Within r2SCAN meta-GGA, TiNbFe2CoSi (Cmc21) is found to have a mean atomic volume of 13.0 Å³ per atom. Within r²SCAN+rVV10, Bi<sub>5</sub>Co<sub>4</sub>K<sub>3</sub>Se<sub>2</sub>Y<sub>2</sub>Zr<sub>4</sub> (R3m) is found to have a mean atomic volume of 27.4 Å³ per atom. Within r2SCAN meta-GGA, CmN (Fm-3m) is found to have a mean atomic volume of 16.0 Å³ per atom. Within r2SCAN meta-GGA, Ca<sub>3</sub>O<sub>12</sub>Si<sub>3</sub>Y<sub>2</sub> (Ia-3d) is found to have a mean atomic volume of 12.3 Å³ per atom. Mo17O24 (R-3) was studied in r²SCAN+U, where its mean atomic volume equals 11.9 Å³ per atom. La<sub>2</sub>Mn<sub>2</sub>O<sub>3</sub>Se<sub>2</sub> (I4/mmm) was studied in HSE06 hybrid DFT, where its mean atomic volume equals 18.1 Å³ per atom. Within DFT (PBEsol), As<sub>2</sub>GeTe<sub>5</sub> (Pnma) is found to have a mean atomic volume of 36.6 Å³ per atom. NaLi3TiTeSe3 (Pnma) was studied in r²SCAN+rVV10, where its mean atomic volume equals 24.6 Å³ per atom. Within r2SCAN meta-GGA, C<sub>2</sub>LiS<sub>2</sub>Ta<sub>3</sub> (R-3m) is found to have a mean atomic volume of 13.1 Å³ per atom. Within r2SCAN meta-GGA, cobalt mononitride (CoN) (P4<sub>2</sub>/mmc) is found to have a mean atomic volume of 9.7 Å³ per atom. CuO<sub>2</sub>V (C2/m) was studied in r²SCAN+U, where its mean atomic volume equals 11.2 Å³ per atom. Within r²SCAN+U, FeSiO3 (C2/c) is found to have a mean atomic volume of 11.2 Å³ per atom. In the lab, FeSiO3 (Pbca) shows a volume of 10.94 Å³/atom (diffraction). AsS<sub>2</sub>Sc<sub>2</sub>Sr (P-3m1) was studied in r2SCAN meta-GGA, where its mean atomic volume equals 21.4 Å³ per atom. Within r²SCAN+U, AlCs<sub>2</sub>Mo<sub>4</sub>NiO<sub>16</sub> (P-1) is found to have a mean atomic volume of 17.5 Å³ per atom. Ag<sub>7</sub>Cd<sub>8</sub>Cs<sub>2</sub> (P-3) was studied in r²SCAN+rVV10, where its mean atomic volume equals 28.1 Å³ per atom. Al<sub>5</sub>HfMn<sub>2</sub> (I4/mmm) was studied in r2SCAN meta-GGA, where its mean atomic volume equals 15.2 Å³ per atom.